DFT results

Within r2SCAN meta-GGA, MgRu6P4 [P-6m2] is found to have a V/N of 13.6 A^3/atom.

Na2RhF8 [C2/m] was studied in r2SCAN meta-GGA, where its V/N equals 13.7 A^3/atom.

AcAlWO₆ [P-31c] was studied in r2SCAN meta-GGA, where its V/N equals 13.4 A^3/atom.

ThRu₂B₂ [Fddd] was studied in r2SCAN meta-GGA, where its V/N equals 14.9 A^3/atom.

Pt₉In₂Sn [P4/mmm] was studied in r2SCAN meta-GGA, where its V/N equals 16.2 A^3/atom.

Within r2SCAN+rVV10, Te [Pnnm] is found to have a V/N of 33.1 A^3/atom. As measured, Te (P3121) has a volume of 33.99 Å³/atom (diffraction).

Within r2SCAN meta-GGA, Fe₃Co [Cmme] is found to have a V/N of 11.6 A^3/atom.

Within r2SCAN+rVV10, InBr₂F [Immm] is found to have a V/N of 25.4 A^3/atom.

InSnBi [R3m] was studied in r2SCAN+rVV10, where its V/N equals 30.8 A^3/atom.

MgZnIn₂ [R3m] was studied in r2SCAN meta-GGA, where its V/N equals 22.1 A^3/atom.

LaRhIrAl5 [Imm2] was studied in r2SCAN meta-GGA, where its V/N equals 18.4 A^3/atom.

Zr2Ni3Ga [P63/mmc] was studied in r2SCAN meta-GGA, where its V/N equals 14.4 A^3/atom.

Within r2SCAN meta-GGA, BaMgIn2 [R-3m] is found to have a V/N of 32.9 A^3/atom.

Within r2SCAN+rVV10, YI₂ [R3m] is found to have a V/N of 35.9 A^3/atom.

Within r2SCAN+U, K₂SrNiF₆ [Pmmn] is found to have a V/N of 16.5 A^3/atom.

In₂UI₈ [C2/m] was studied in r2SCAN+rVV10, where its V/N equals 46.9 A^3/atom.

Rb₂KNpS₄ [P2/m] was studied in r2SCAN+rVV10, where its V/N equals 29.6 A^3/atom.

Zr₂NiAsP [P6₃/mmc] was studied in r2SCAN meta-GGA, where its V/N equals 16.7 A^3/atom.

Within r2SCAN+rVV10, Ca7SCl12 [R-3] is found to have a V/N of 28.4 A^3/atom.

Within r2SCAN+U, Ni₃Sb(PO₄)₄ [Pm] is found to have a V/N of 11.1 A^3/atom.

Within r2SCAN+rVV10, CaInAs [P4/nmm] is found to have a V/N of 26.8 A^3/atom.

Within r2SCAN+rVV10, C₁₀H₁₂FNO₃ [P2₁] is found to have a V/N of 8.9 A^3/atom.

Within r2SCAN meta-GGA, NbNiRhIn [F-43m] is found to have a V/N of 15.5 A^3/atom.

Y₄ScAs₅ [I4/m] was studied in r2SCAN meta-GGA, where its V/N equals 23.9 A^3/atom.